Simulation summary

Compound	Symmetry	System	Theory	Remark	Result	experimental value
Al2 Ge1 O7 Si1	Cm	(010) surface, 11.8 Å slab	PBEsol	-	surface energy γ 1.7 J/m2	-
NbN	I41md	-	PBE	-	average volume per atom 11 Å³ per atom	NbN (Fm-3m): volume 10.57 Å³/atom (diffraction)
willemite-II Si3N4	-	neutral Li at an interstitial site, calculated in a cell of 28 atoms	mBJ	doubtful	total magnetic moment per cell 0.036 μ_B; highest spin magnetic moment among all atomic sites 0.001 μ_B	-
Ga2TeSe	R3m	sheet, 3 layers	LDA	doubtful	valence band maximum below the vacuum level 5.4 eV	-
Cu1 Li1 Nb1 Zr1	Pmm2	-	PBE	-	average volume per atom 17 Å³ per atom	-
sulvanite-type Cu3TaS4	P-43m	As dopant on a S site, 25% As substitution	r2SCAN	-	length of lattice vector a 5.523 Å; mean dopant-site bond length (CN = 4) 2.448 Å; per-atom volume change ΔV/V0 1.504 %	-
ZrNi	-	(001) film, about 8 Å thick, with Si for the outermost Ni	PBE	-	average nearest-neighbor distance 2.592 Å; vertical height h between the lowest and highest atoms 6.268 Å; separation between a replacement atom and the closest atom in the rest of the thin film 2.532 Å	-
Cd1 Ge2 Sn1 Te2	R3m	nanosheet, 1-layer	PBE+D3(BJ)	-	density of states N(E) averaged over approximately EF ± 0.2 eV 0.468 states/eV per atom	-
rock salt PbSe	-	neutral Se vacancy, supercell of 32 atoms, under lead-rich conditions	PBE	-	E_f 1.1 eV	-
As1 Ir2 S2 Sb1	P2_1	(001) surface, 17.7 Å slab	LDA	doubtful: it includes the strain energy of another functional's geometry	surface energy γ 1.5 J/m2	-
SnGe	F-43m	-	LDA	-	ΘD (elastic) 261.8 K	-
LiAu2	P-3m1	neutral Li interstitial, under +1.2% of biaxial strain in the (0001) plane ({111} on the underlying cubic axes), 27-atom cell, Li-rich	PBE+D3(BJ)	doubtful: it includes the strain energy of another functional's geometry	E_f 0.8 eV	-
Al4 O8 Si1	C2/m	neutral O vacancy (next to 4 Al), 26-atom supercell, referenced to the pure elements	PBEsol+D3	-	E_f 7.1 eV	-
Ga2 In2 S1 Se3	P3m1	As dopant on a S site, on 1 of 4 sublattice sites	r2SCAN	doubtful: the moment doesn't fit the electron count, so bands are partly filled on this k-mesh	total magnetic moment per cell 0.556 μ_B; highest spin magnetic moment among all atomic sites 0.069 μ_B	-
Al2 Mg1	Cmmm	-	PBEsol	-	density of states N(E) averaged over approximately EF ± 0.4 eV 0.410 states/eV per atom	-
Cr1 Mg1 O4 V1	Imma	neutral Cr-on-vanadium antisite defect, calculated in a cell of 28 atoms	PBEsol	-	total magnetic moment per cell 3 μ_B; highest spin magnetic moment among all atomic sites 2.655 μ_B	-
HgS	P63mc	Ga substituting for Hg (site 1 of 3), 5.56% Ga	PBEsol	-	length of lattice vector a 4.162 Å; lattice parameter c 20.31 Å; mean dopant-site bond length (CN = 4) 2.328 Å; per-atom volume change ΔV/V0 -0.613 %	-
Hf1 Rh3	Pm-3m	neutral Rh vacancy, calculated in a cell of 32 atoms	r2SCAN	-	avg. 1NN radial relaxation around the defect (+ outward, − inward) -0.013 Å; maximum atomic displacement in the host lattice 0.043 Å	-
Co2 Ge2 Ni1	P3m1	-	LDA	-	lowest Γ-point phonon frequency excluding acoustic modes (imaginary reported as negative) 98.65 cm⁻¹	-
Au1 Ga1 Te2	P3m1	(11-20) surface, 4.4 Å slab	PBEsol	doubtful: it includes the strain energy of another functional's geometry	surface energy γ 0.1 J/m2	-
B1 SrO	-	(001) surface, 7.8 Å slab	PBE	-	electron affinity χ 1.3 eV	SrO (Fm-3m): electron affinity 1 eV
CdCl2-type NiI2	-	nanosheet, 1-layer	LDA	not the ground state	electron affinity χ 5.1 eV	-
Fe1 Pd1 Si4	R-3m	(11-20) surface, 5.6 Å slab	r²SCAN+rVV10	doubtful: it includes the strain energy of another functional's geometry	surface energy γ 1.7 J/m2	-
Al1 B1 N2	P3m1	(11-20) surface, 5.7 Å slab	HSE06@PBE	-	calculated Eg^dir 3.526 eV	-